Computed values

PbSnSSe (space group R3m, no. 160) by optB88-vdW -> volume 28.7 Å³ per atom
NaMgBO3 (space group C2/c) by PBEsol -> volume 10.0 Å³ per atom [lab value: volume = 10.02 Å³/atom (295 K, diffraction)]